crystal & space group & case & measured & method & result \\
\hline
monoclinic Ba$_4$Mg$_2$BiAsSb$_2$ & Pm, no. 6 & - & - & HSE06 hybrid DFT & m$_e$* 0.41 m_e \\
hexagonal CsRbS & P6$_3$/mmc, no. 194 & - & - & DFT-LDA & m$_e$* 0.38 m_e \\
trigonal Ti$_4$PtS$_5$Se$_5$ & P3m1, no. 156 & - & - & rVV10 & cell volume per atom 21 Å^3/atom \\
tetragonal LaAg$_2$GeSi & I4mm, no. 107 & - & - & r2SCAN meta-GGA & density of states N(E) averaged over approximately E$_F$ ± 0.2 eV 0.245 states/eV per atom \\
hexagonal Hf$_2$Al & P-62m, no. 189 & on the lattice of Ti2Al & - & PET-MAD-S 1.6 (machine-learned potential) & lowest optical phonon frequency at Γ (imaginary shown as negative) 95.05 1/cm \\
trigonal Sn$_4$S$_5$Se$_3$ & P3m1, no. 156 & - & - & r2SCAN+D3(BJ) & enthalpy of formation -0.5 eV atom⁻¹ \\
Tl2Ga2AlSb5 & R3m & - & - & HSE06 hybrid DFT & calculated band gap E$_g$ 0.0 eV \\
Mg2CdZnSeS3 & Pm & - & - & DFT (PBEsol) & m$_h$* (harmonic average over directions) 0.481 m_e; arithmetic mean of the Voigt and Reuss shear moduli 19.56 GPa; polycrystalline Young's modulus (Hill) 52.86 GPa; max. Γ phonon freq. (computed cell) 358.8 1/cm; Mg$_2$CdZnSe$_4$–Mg$_2$CdZnS$_4$ mixing energy (Amm2 endmembers as reference) 6.658 meV atom⁻¹; Poisson's ratio (Voigt–Reuss–Hill average) 0.351 \\
cubic Ta$_3$Ga & Pm-3n, no. 223 & - & - & MS-B86bl & calculated band gap E$_g$ 0.0 eV \\
monoclinic CaMgK$_2$I$_6$ & Pm, no. 6 & - & - & rVV10 & m$_e$* 0.35 m_e \\
tetragonal CsRbCdZrO$_4$ & I-4, no. 82 & - & - & MACE-MPA-0 (machine-learned potential) & bulk modulus 32 GPa \\
ZrPtGe & F-43m & at 6 GPa & ZrPtGe (Pnma) at ambient pressure: volume 16.91 Å³/atom (295 K, diffraction) & DFT (PBEsol) & cell volume per atom 19 Å^3/atom \\